compound & symmetry & case & theory & cell volume per atom [A^3/atom] & lab value \\
\hline
Ca3 Ga1 N1 & Pm$\bar{3}$m, No. 221 & - & GGA-PBEsol & 22.3 & - \\
CaSe3 & Aea2 & - & DFT-LDA & 23.9 & - \\
Al2 Ca1 Si2 & P4/nmm, No. 129 & - & BEEF-vdW & 20.1 & Al2 Ca1 Si2 (P-3m1): volume = 21.11 Å³/atom (diffraction) \\
As2 Au1 Ba2 Hg1 & P$\bar{6}$m2, No. 187 & - & OFR2 & 28.0 & - \\
PtPd2Cu & Cmmm & - & r²SCAN & 14.2 & - \\
WRu2Ir & P4/mmm & - & SevenNet-0 (machine-learned potential) & 14.6 & - \\
B1 Ga2 P3 & Imm2, No. 44 & - & HSE & 17.0 & - \\
Pt8 Ti1 & I4/mmm, No. 139 & - & HISS & 14.9 & volume = 14.96 Å³/atom (diffraction) \\
As2 Ca1 O8 Pt1 & C2/m, No. 12 & (001) biaxial strain, ε = -1% & GGA-PBEsol & 12.8 & - \\
In3 Na1 P2 Se2 & P$\bar{4}$m2, No. 115 & - & MACE-MPA-0 (machine-learned potential) & 29.0 & - \\
Al1 Fe3 Si2 & P4/mmm, No. 123 & - & GGA-PBEsol & 10.6 & - \\
CuAl2Se3I & Cm & at 8 GPa & GGA-PBEsol & 21.5 & - \\
Co1 Ti2 & I4/mmm, No. 139 & under an applied pressure of 2 GPa & r²SCAN & 14.2 & Co1 Ti2 (Fd-3m) at ambient pressure: volume = 12.70 Å³/atom (diffraction) \\
InAlAsSb & Pmm2 & -1.2% uniaxial strain along [010] & BEEF-vdW & 29.9 & - \\
Cu4 In1 Mn1 & F$\bar{4}$3m, No. 216 & uniaxial strain ∥ [110]: +3% & HSE & 14.6 & - \\
Fe2 Pd1 Pt1 & I$\bar{4}$m2, No. 119 & - & EAM (force field) & 12.9 & - \\